Calculated properties

* hexagonal iron diboride (FeB2) (P6/mmm, no. 191): r2SCAN, at 300 K with vibrations r2SCAN volume at 300 K including vibrational effects 8.22 Å³/atom; vs lab value: volume 8.12 Å³/atom (diffraction)
* tetragonal intermetallic MnNiAl2 (P4/mmm, no. 123): r2SCAN, at 300 K with vibrations r2SCAN volume at 300 K including vibrational effects 12.90 Å³/atom